trigonal ordered Hf1.5Ti1.5C2 (P3m1, #156); revPBE (remark: doubtful); density of states N(E) averaged over approximately EF ± 0.2 eV 0.293 states/eV per atom
vacancy-ordered double perovskite Cs2SnCl6 (Fm-3m); HSEsol; computed lowest direct bandgap 3.906 eV [experiment: optical gap 3.97 eV (cubic vacancy-ordered double perovskite, powder, UV-visible reflectance/absorption)]
hexagonal TiBaO3 (P63/mmc, #194); rigid-ion Morse (force field); atomic volume 13.3 Å^3/atom [experiment: volume 13.21 Å³/atom (296 K, diffraction)]
CrPdOSe (Pm), -0.8% uniaxial strain along [001]; LDA; net magnetization 0.00 μ_B/atom
SnS, nanosheet, under an in-plane biaxial strain of +3%; LDA; mean distance to the closest neighbouring atom 2.537 Å; thickness excluding van der Waals radii 2.752 Å; minimum distance from S to its nearest neighbors 2.537 Å; d_max from S to its first coordination shell 2.744 Å
orthorhombic Ag2LiNa2F5 (Imm2, #44), under an applied pressure of 6 GPa; PBE; a-axis length 3.085 Å; b lattice parameter 4.686 Å; length of lattice vector c 16.92 Å; density ρ 4.937 g/cm³; mean distance to the closest neighbouring atom 2.208 Å; minimum distance from F to its nearest neighbors 1.973 Å
trigonal MoWCr2N4 (P3m1, #156); r2SCAN; density of states N(E) averaged over approximately EF ± 0.2 eV 0.528 states/eV per atom
trigonal Zn5HgO6 (P3m1, #156); PBE; density ρ 6.518 g/cm³; mean distance to the closest neighbouring atom 2.015 Å; a-axis length 3.320 Å; length of lattice vector c 16.64 Å; mean distance d_avg of the 4 nearest atoms from the Hg site 2.275 Å